formula	space group	system	observed	method	theoretical band gap [eV]
ZnTe	F-43m	(110) surface, 8.7 Å film	bulk ZnTe (zincblende, F-43m): band gap = 2.28 eV (300 K)	HSE06@PBE	2.53
elemental silicon (Si)	-	(111) slab, hydrogen-terminated film, 18.9 Å thick	bulk Si (crystalline, Fd-3m): band gap = 1.1 eV	hybrid DFT (HSE06)	1.49
ordered AlSb₀.₅As₀.₅	Pmn2₁	-	-	DFT (LDA)	0.75
SnHfGe₂(112̄0) slab	R3m	d_slab = 6.5 Å	-	DFT (LDA)	0.00
δ′-niobium(III) nitride(112̄0) slab	P6₃/mmc	d_slab = 10.4 Å	bulk NbN (δ, cubic, Fm-3m): band gap = 0 eV (a metal, no gap)	DFT-PBEsol	0.00
monoclinic caustic soda	-	-	-	r2SCAN+D4	3.69
cristobalite-type germanium(IV) oxide	P4₁2₁2	-	GeO2 (rutile, P42/mnm): band gap = 4.68 eV (10 K, optical absorption)	r2SCANh	4.79
diamond (carbon)	-	(111) slab, hydrogen-terminated film, 16.4 Å thick	C (diamond, Fd-3m): band gap = 5.47 eV (undoped)	hybrid DFT (HSE06)	3.23
1T-SnSSe	-	isolated sheet, 2 ML	SnSSe (alloy, P-3m1): band gap = 1.59 eV (nanostructure, diffuse reflectance)	HSE06@PBE	1.46
ordered Ge₀.₅Si₀.₅O₂(010) slab	Cmmm	d_slab = 6.1 Å	-	DFT-PBEsol	2.50
ordered Al₀.₂₅Ga₀.₇₅P	P4̄3m	-	-	DFT (LDA)	1.46
copper monoxide (CuO)	P4₂/mmc	(101) slab, d_slab = 10.3 Å	-	WC	0.00